{"formula": "AlB2-type HfB2", "sg": "No. 191", "case": "Cl_B, sublattice concentration 1/16", "xc": "DFT-r2SCAN", "remark": "doubtful: it includes the strain energy of another functional's geometry", "substitution energy [eV]": 8.8}
{"formula": "triclinic As1 B1 Cs1 O8 P1 Zn1", "sg": "No. 1", "xc": "DFT (LDA)", "formation energy [eV/atom]": -2.3}
{"formula": "Cu3AsSe4", "sg": "I-42m", "case": "Ge substituting for As, 1 in 4", "xc": "DFT-PBE", "lattice constant a [Å]": 5.623, "lattice constant c [Å]": 11.20, "mean distance from the doped site to its 4 nearest neighbours [Å]": 2.453, "change in volume per atom [%]": -0.526}
{"formula": "anatase HfO2", "sg": "No. 141", "case": "V_Hf⁰, in the oxygen-rich limit, using a cell of 30 atoms", "xc": "DFT-PBEsol", "remark": "doubtful: it includes the strain energy of another functional's geometry", "formation energy [eV]": 7.0}
{"formula": "orthorhombic Mg3 S1 Se1 Te1", "sg": "No. 44", "case": "Cl_S, sublattice concentration 1/5", "xc": "DFT-r2SCAN", "substitution energy [eV]": 1.7}
{"formula": "orthorhombic ordered Ta0.5Nb0.5N", "sg": "No. 36", "xc": "vdW-DF-cx", "remark": "doubtful: it includes the strain energy of another functional's geometry", "formation energy [eV/atom]": -1.3}
{"formula": "YSc2InGa2N6", "sg": "Cm", "xc": "DFT-r2SCAN", "mean distance from Sc to its 6 nearest neighbours [Å]": 2.262, "mean distance from Y to its 6 nearest neighbours [Å]": 2.331}
{"formula": "rhombohedral AgAl4 intermetallic", "sg": "No. 166", "case": "(10-11) facet, t_film = 10.0 Å", "xc": "EAM (force field)", "surface energy [J/m2]": 1.1}
{"formula": "rhombohedral Bi2 S1 Te2", "sg": "No. 166", "case": "2D slab, 2L", "xc": "DFT (LDA)", "electron affinity [eV]": 4.8}
{"formula": "SnS2", "sg": "I-42d", "case": "(110) surface, 9.7 Å film", "xc": "DFT-r2SCAN", "ionization potential [eV]": 6.8, "experiment": "SnS2 (P-3m1): ionisation energy = 6.54 eV"}
{"formula": "In3Ga2P2As3", "sg": "R3m", "xc": "DFT-r2SCAN", "formation energy [eV/atom]": -0.4}
{"formula": "L12 PtCu3", "case": "Cu_Pt⁰, simulation box of 32 atoms", "xc": "DFT-PBEsol", "density of states within about 0.4 eV of the Fermi level [states/eV per atom]": 0.366}
{"formula": "MgZnScAl3O8", "sg": "R3m", "xc": "DFT-PBEsol", "formation energy [eV/atom]": -3.0}
{"formula": "hcp Cd", "xc": "SCAN", "density of states within about 0.2 eV of the Fermi level [states/eV per atom]": 0.233}
{"formula": "3R-NbSe2", "case": "2D slab, 2L", "xc": "PBE+D3(BJ)", "mean distance to the nearest neighbour [Å]": 2.594, "height between the outermost atoms [Å]": 9.621, "mean spacing of the layers [Å]": 6.248}
{"formula": "monoclinic C2 Hf5 N3", "sg": "No. 12", "case": "P_N (site 2 of 2), sublattice concentration 1/9", "xc": "MACE-MPA-0 (machine-learned potential)", "substitution energy [eV]": 2.5}
{"formula": "Zn4CdSSe2Te2", "sg": "Cm", "xc": "DFT-PBE", "mean distance from Zn to its 4 nearest neighbours [Å]": 2.560, "mean distance from Cd to its 4 nearest neighbours [Å]": 2.659}
{"formula": "trigonal ordered GaAs0.5Sb0.5", "sg": "No. 156", "case": "Se_As (site 3 of 3), sublattice concentration 1/9", "xc": "DFT (LDA)", "remark": "doubtful: it includes the strain energy of another functional's geometry", "substitution energy [eV]": 0.1}
{"formula": "W2MoSi6", "sg": "C222", "xc": "DFT-r2SCAN", "remark": "doubtful: it includes the strain energy of another functional's geometry", "formation energy [eV/atom]": -0.3}
{"formula": "Li3SbTe4", "sg": "P-43m", "case": "neutral Te-on-Sb antisite, 32-atom cell", "xc": "PBE0@PBE", "remark": "doubtful", "calculated widest gap near the Fermi level [eV]": 1.194}
{"formula": "monoclinic titanium iridium silicide TiIrSi2", "sg": "No. 11", "xc": "DFT (LDA)", "density of states within about 0.2 eV of the Fermi level [states/eV per atom]": 0.544}
{"formula": "InGaAlP3", "sg": "P3m1", "case": "(11-20) surface, 4.0 Å film", "xc": "DFT-PBEsol", "surface energy [J/m2]": 0.7}
{"formula": "hexagonal Cd1 Pb1 S1 Se1", "sg": "No. 186", "xc": "HSE06@PBE", "calculated band gap [eV]": 1.7}
{"formula": "Cs2TiF6", "sg": "P-3m1", "xc": "DFT-PBEsol", "volume [Å³/atom]": 18, "experiment": "volume = 18.59 Å³/atom (295 K, diffraction)"}
{"formula": "vacancy-ordered double perovskite Rb2WCl6(111) slab", "sg": "No. 225", "case": "t_film = 5.7 Å", "xc": "r2SCAN+rVV10", "remark": "doubtful: it includes the strain energy of another functional's geometry", "surface energy [J/m2]": 0.2}
{"formula": "tetragonal TiRuNiAl intermetallic", "sg": "No. 99", "case": "(110) facet, t_film = 6.5 Å", "xc": "DFT-PBE", "surface energy [J/m2]": 1.9}
{"formula": "monoclinic aluminum tantalum oxide AlTaO4", "sg": "No. 12", "xc": "DFT-PBEsol", "remark": "doubtful: it includes the strain energy of another functional's geometry", "formation energy [eV/atom]": -3.0}
{"formula": "CdZnS2", "sg": "R3m", "case": "(11-20) surface, 3.9 Å film", "xc": "DFT-PBEsol", "ionization potential [eV]": 6.1}
{"formula": "monoclinic Ge1 N4 Si2", "sg": "No. 9", "case": "V_N⁰ (site 2 of 4), 28-site supercell, all Δμ = 0 relative to the elemental phases", "xc": "SevenNet-l3i5 (machine-learned potential)", "formation energy [eV]": 3.6}
{"formula": "trigonal gallium aluminum arsenide GaAl2As3", "sg": "No. 156", "case": "Hg_Ga, sublattice concentration 1/4", "xc": "DFT-r2SCAN", "lattice constant a [Å]": 4.022, "lattice constant c [Å]": 9.940, "mean distance from the doped site to its 4 nearest neighbours [Å]": 2.608, "change in volume per atom [%]": 1.638}
{"formula": "monoclinic Al3 As3 Ga1 In2 P3", "sg": "No. 8", "xc": "DFT-PBEsol", "Vickers hardness (empirical estimate) [GPa]": 5.780, "longitudinal speed of sound in a polycrystal [km/s]": 5.437, "transverse speed of sound in a polycrystal [km/s]": 3.031, "elastic Debye temperature [K]": 352.4}
{"formula": "tetragonal C1 Si1", "sg": "No. 119", "case": "B_C, biaxial ε∥ = +1% on (001), doping level 1/27", "xc": "PET-OMat-S (machine-learned potential)", "substitution energy [eV]": 2.0}